Computed values

Calculations on LaSi2NbO8 [I-4m2] with CHGNet 0.3.0+D3(BJ) (machine-learned potential) yield a volume per atom of 12 Å^3/atom.
Calculations on Gd3CSb [Pm-3m] with PET-OMat-S (machine-learned potential) yield a volume per atom of 24 Å^3/atom.
Measurements on SrSe (Fm-3m) at ambient pressure find a volume of 30.23 Å³/atom (diffraction). Calculations on rock-salt SrSe (under an applied pressure of 1 GPa) with PBE yield a volume per atom of 30 Å^3/atom.
Calculations on Pb4SnSe5 [I4/mmm] (-2% biaxial strain in the (001) plane) with LAK yield a volume per atom of 30 Å^3/atom.
With PET-OMat-S (machine-learned potential), we obtain for Ni4GeS8 [F-43m] a volume per atom of 18 Å^3/atom.
With PBEsol, we obtain for Ta3NbO10 [Pm] (under an applied pressure of 10 GPa) a volume per atom of 13 Å^3/atom.
With PBE, we obtain for In5P4As [Imm2] a volume per atom of 27 Å^3/atom.
Calculations on In4As3P [P-43m] (biaxial ε_∥ = +0.8%, (001) plane) with PBE yield a volume per atom of 29 Å^3/atom.
Calculations on PbFe2SnO6 [P4/mmm] with LDA yield a volume per atom of 10 Å^3/atom.
With PET-OMat-S (machine-learned potential), we obtain for PdNi3Si4 [Pm] (biaxial ε_∥ = +1.5%, (100) plane) a volume per atom of 13 Å^3/atom.
With PET-OMAD-S (machine-learned potential), we obtain for Hf2SnO6 [Immm] a volume per atom of 11 Å^3/atom.
Calculations on Ge3Si5 [Pm] with SevenNet-l3i5 (machine-learned potential) yield a volume per atom of 22 Å^3/atom.
As measured, BaGe (Cmcm) has a volume of 32.45 Å³/atom (diffraction). With r2SCAN, we obtain for BaGe [P63/mmc] (started as NiAs type) a volume per atom of 38 Å^3/atom.
With MACE-MPA-0 (machine-learned potential), we obtain for FeRhPdAl [Pmmm] (remark: not the ground state) a volume per atom of 14 Å^3/atom.
With SevenNet-l3i5 (machine-learned potential), we obtain for SrNb2C2 [P2/m] (biaxial ε_∥ = -2%, (010) plane) a volume per atom of 17 Å^3/atom.
Measurements on Pb2MoO5 (C2/m) find a volume of 17.19 Å³/atom (293 K, diffraction). Calculations on lanarkite-type Pb2MoO5 with LDA yield a volume per atom of 16 Å^3/atom.
Calculations on MgZnW2O8 [P2] ([001] axis strained uniaxially by -1%) with PET-OMAD-S (machine-learned potential) yield a volume per atom of 11 Å^3/atom.
Calculations on Ba2ScNbO6 [P4/mmm] with SevenNet-l3i5 (machine-learned potential) yield a volume per atom of 15 Å^3/atom.
With vdW-DF, we obtain for Cu4ClI3 [Cm] a volume per atom of 30 Å^3/atom.
With PBEsol+U, we obtain for HfTi3O8 [Cmmm] a volume per atom of 11 Å^3/atom.
Experimentally, HfO2 (P21/c) has a volume of 11.53 Å³/atom (diffraction). Calculations on HfO2 [P42/nmc] with PW91 yield a volume per atom of 11 Å^3/atom.
With LDA, we obtain for PbHfO2S [P4/mmm] (under an applied pressure of 3 GPa) a volume per atom of 16 Å^3/atom.
Calculations on RuCoNiSi6 [P3m1] ([1-100] axis strained uniaxially by +1%) with PBEsol yield a volume per atom of 13 Å^3/atom.
Calculations on RuNiGe2 [P4/mmm] with SevenNet-0 (machine-learned potential) yield a volume per atom of 14 Å^3/atom.